Within GGA-PBE, orthorhombic Mo1 Ta2 (Fmmm, no. 69) is found to have a volume of 17.4 Å³ per atom. Experimentally, Mo1 O2 (P21/c) has a volume of 10.83 Å³/atom (diffraction). Within r²SCAN, cubic Mo1 O2 (Fd3̄m, no. 227) is found to have a volume of 11.5 Å³ per atom. InGaAl2P3As (Cm) was studied in PW91, where its volume equals 23.2 Å³ per atom. Within GGA-PBE, Cs5AgSe3 (P-62m) is found to have a volume of 47.7 Å³ per atom. In the lab, ZrO2 (P42/nmc) shows a volume of 11.13 Å³/atom (diffraction). Within GGA-PBE, ZrO2 (P42/nmc) is found to have a volume of 11.5 Å³ per atom. Within GGA-PBE, tetragonal K2 Nb1 O6 Ta1 (P4/mmm, no. 123) is found to have a volume of 13.1 Å³ per atom. Within PET-OMat-S (machine-learned potential), RuNi2Si6 (P-3m1) is found to have a volume of 14.0 Å³ per atom. orthorhombic As2 K2 Pd1 (Cmcm, no. 63) was studied in r²SCAN, where its volume equals 28.3 Å³ per atom. ilmenite-type ZnSnO₃ (R3̄, no. 148) was studied in GGA-PBE, where its volume equals 11.9 Å³ per atom. Within PBE+D3(BJ), MoReS4 (C2/m) is found to have a volume of 17.0 Å³ per atom. As measured, Si (Fd-3m) has a volume of 20.02 Å³/atom (diffraction). hexagonal diamond Si (P63/mmc) was studied in PET-OMAD-S (machine-learned potential), where its volume equals 20.0 Å³ per atom. Within GGA-PBE, hexagonal As1 Pt1 Sr1 (P6₃/mmc, no. 194) is found to have a volume of 24.2 Å³ per atom. Within GGA-PBEsol, cubic ordered Ta₀.₅Nb₀.₅ (Pm3̄m, no. 221) is found to have a volume of 17.6 Å³ per atom. Within EAM (force field), monoclinic Au2 Cu1 (C2/c, no. 15) is found to have a volume of 14.8 Å³ per atom. orthorhombic Al1 B1 N2 (Amm2, no. 38) was studied in r²SCAN+rVV10, where its volume equals 10.6 Å³ per atom. Within r²SCAN+SOC, tetragonal Ge1 Si1 Ta1 (I4mm, no. 107) is found to have a volume of 15.3 Å³ per atom. InGaAs2 (P3m1) was studied in PET-OMat-S (machine-learned potential), where its volume equals 26.8 Å³ per atom. Experimentally, Sc2Ni2Sn (P4/mbm) has a volume of 17.00 Å³/atom (diffraction). Within LDA, Sc2Ni2Sn (P4/mbm) is found to have a volume of 15.8 Å³ per atom. hexagonal Pd₂Ge (P6̄2m, no. 189) was studied in GGA-PBEsol, where its volume equals 14.7 Å³ per atom. In experiments on Cd2 O7 V2 (P-1), the volume is 12.79 Å³/atom (296 K, diffraction). Within r²SCAN+rVV10, monoclinic Cd2 O7 V2 (C2/m, no. 12) is found to have a volume of 13.9 Å³ per atom. Al6As4SbP (C222) was studied in GGA-PBEsol, where its volume equals 23.4 Å³ per atom. Within SevenNet-0 (machine-learned potential), triclinic ordered Hf₀.₇₅Zr₀.₂₅O₂ (P1, no. 1) is found to have a volume of 11.8 Å³ per atom. As measured, GeO2 (P42/mnm) has a volume of 9.26 Å³/atom (diffraction). rutile GeO2 (P42/mnm) was studied in LDA, where its volume equals 9.1 Å³ per atom. Within PET-OMat-S+D3(BJ) (machine-learned potential), orthorhombic ordered W₀.₅Mo₀.₅S₂ (Pmma, no. 51) is found to have a volume of 17.6 Å³ per atom. tetragonal Co2 Li4 Mn1 P4 V1 (I4̄2m, no. 121) was studied in GGA-PBE, where its volume equals 13.9 Å³ per atom. Within rev-vdW-DF2, tetragonal C1 Hf2 N1 (P4/mmm, no. 123) is found to have a volume of 11.9 Å³ per atom. orthorhombic Co3 Pd1 Si8 (Cmmm, no. 65) was studied in MACE-MPA-0 (machine-learned potential), where its volume equals 13.7 Å³ per atom. As measured, Ni1 Si2 (Fm-3m) has a volume of 13.17 Å³/atom (diffraction). Within GGA-PBEsol, trigonal Ni1 Si2 (P3̄m1, no. 164) is found to have a volume of 12.4 Å³ per atom. Within optB88-vdW, monoclinic Al1 Ga1 N3 Y1 (Cm, no. 8) is found to have a volume of 13.1 Å³ per atom. Pd4Ni2Sn3 (Amm2) was studied in GGA-PBEsol, where its volume equals 15.8 Å³ per atom. As measured, O5 Ta2 (Pmmm) has a volume of 12.73 Å³/atom (diffraction). Within MACE-MPA-0 (machine-learned potential), orthorhombic O5 Ta2 (Pbam, no. 55) is found to have a volume of 17.4 Å³ per atom. Within PET-OMAD-S (machine-learned potential), cubic Ag1 Au3 Cd4 Sb4 (P4̄3m, no. 215) is found to have a volume of 23.5 Å³ per atom.